Calculated properties

Fe3Ir (Fm-3m) | r²SCAN | volume: 12.7 A^3/atom
HfS4V2 (P2/m) | r²SCAN | mass density: 5.29 g cm⁻³ | formation energy with respect to competing phases: -4 meV/atom | energy of cohesion: 5.46 eV per atom | density of states at the Fermi level: 0.05 per eV per atom
BaCu2AcO5 (P4/mmm), temperature: 300 | PET-MAD, anharmonic (SCPH), on a structure that the potential relaxed and DFT didn't | static ω_min in the supercell (SCPH, ML potential, T = 300 K): 16 1/cm | static-limit frequency of the lowest-lying mode that doubles the unit cell, from SCPH at room temperature with a machine-learned force field: 16 1/cm | anharmonicity measure σ^A at room temperature (SCPH, MLIP): 0.26 | vibrational free energy at room temperature from SCPH with a machine-learned potential: 9.0 meV/atom | minimum T with no imaginary phonon modes (SCPH + MLIP): 0.0 K
BaCr2Te4 (P21/m) | r²SCAN fit to orders | spin-wave bandwidth (total-energy mapping method): 97 meV | Curie-Weiss temperature from energy mapping: 365 K
Tc4CH (Cmcm) | r²SCAN | net spin moment: 0.00 μ_B/atom
K2LaNpO6 (Fm-3m) | HSE06 | calculated lowest direct bandgap: 3.16 eV
D03 Mg3Y (Fm-3m) | PBEsol | volume: 23.9 A^3/atom
AsLi3Mn2Te2 (P4/nmm) | r²SCAN+rVV10 | net spin moment: 0.00 μ_B/atom
CdFe2O5Sr (Cc) | r²SCAN+U | mass density: 5.62 g cm⁻³ | formation energy with respect to competing phases: 28 meV/atom
EuIrSn2 (Cmcm) | r²SCAN | mass density: 10.43 g cm⁻³ | energy of cohesion: 4.61 eV per atom | density of states at the Fermi level: 0.54 per eV per atom
Cu2MnTe2 (F-43m) | r²SCAN+rVV10 | volume: 21.4 A^3/atom
AlPt2 (C2/m) | PBE | formation enthalpy: -0.80 eV per atom [measured: AlPt2 (Pmma): formation enthalpy = -264 kJ/mol (quoted from the de Boer 1988 and Pretorius 1991 compilations)]